DFT results

DFT-r2SCAN gives LaPb₂NbO₆ [P4/mmm] a cell volume per atom of 16.2 Å^3/atom.
PET-MAD-S 1.6 (machine-learned potential) gives InGaO₃ [R3c] a cell volume per atom of 11.0 Å^3/atom. Measurements on InGaO3 (P63/mmc) find a volume of 11.42 Å³/atom (diffraction).
optB88-vdW gives TiSnSe2Te2 [Pm] a cell volume per atom of 29.1 Å^3/atom.
PET-OMAD-S (machine-learned potential) predicts that Sn₄GeS₃Te₂ [R3m] (+1% isotropic strain within the (0001) plane) has a cell volume per atom of 25.4 Å^3/atom.
MACE-MPA-0 (machine-learned potential) gives BaSr₂Hf₃O₉ [P3̄m1] a cell volume per atom of 14.4 Å^3/atom.
PET-OMAD-S+D3(BJ) (machine-learned potential) gives Sn₃SSe₅ [R3] (-1.5% isotropic strain within the (0001) plane) a cell volume per atom of 22.9 Å^3/atom.
DFT-PBEsol predicts that SiC [P6̄m2] has a cell volume per atom of 9.0 Å^3/atom. Measurements on SiC (24-layer polytype, R3m) find a volume of 10.37 Å³/atom (diffraction).
DFT (LDA) predicts that GeS [R3m] has a cell volume per atom of 18.9 Å^3/atom. As measured, GeS (Pnma) has a volume of 20.54 Å³/atom (diffraction).
DFT (LDA) gives TiPtNi₂Si₄ [Pm] (at 10 GPa) a cell volume per atom of 12.5 Å^3/atom.
DFT-PBE predicts that Hf₄NbN₅ [R3̄m] has a cell volume per atom of 11.6 Å^3/atom.
DFT-r2SCAN gives PtGe [P63/mmc] a cell volume per atom of 17.1 Å^3/atom. When PtGe (Pnma) is measured, the volume is 16.14 Å³/atom (diffraction).
MACE-MPA-0 (machine-learned potential) predicts that Pt₂Ir₂SiGe₃ [Pm] has a cell volume per atom of 15.9 Å^3/atom.
PET-MAD-S 1.6+D3(BJ) (machine-learned potential) gives Mo₄S₇Se [Pm] a cell volume per atom of 18.2 Å^3/atom.
RPBE gives InGaBSb₃ [P3m1] a cell volume per atom of 29.4 Å^3/atom.
DFT (LDA) predicts that Ag2PbPAs [P4mm] has a cell volume per atom of 23.0 Å^3/atom.
DFT-PBE gives Ce2ZrO6 [P-3m1] (-0.8% biaxial strain in the (0001) plane) a cell volume per atom of 12.7 Å^3/atom.
PET-OMat-S (machine-learned potential) predicts that Cu₃Se₂Te [P3m1] (+3% isotropic strain within the (0001) plane) has a cell volume per atom of 22.3 Å^3/atom.
MACE-MPA-0 (machine-learned potential) gives Bi2RuTiO6 [R3] a cell volume per atom of 12.8 Å^3/atom.
DFT-r2SCAN gives Pb₂HfTiO₆ [I4mm] a cell volume per atom of 13.3 Å^3/atom.
DFT-PBEsol gives Sr₃O₂Se [P3̄m1] a cell volume per atom of 20.6 Å^3/atom.
PBEsol+D3(BJ) gives HgZn₂SeTe₂ [P3m1] (-3.6% isotropic strain within the (0001) plane) a cell volume per atom of 26.6 Å^3/atom.
DFT-r2SCAN gives BaCdPF [P4/nmm] a cell volume per atom of 22.5 Å^3/atom.
DFT-PBE gives Na₅SrCaP₃ [I4̄m2] a cell volume per atom of 26.0 Å^3/atom.
DFT-PBEsol predicts that La₂ScAlO₆ [I4/m] (-0.8% isotropic strain within the (001) plane) has a cell volume per atom of 11.7 Å^3/atom.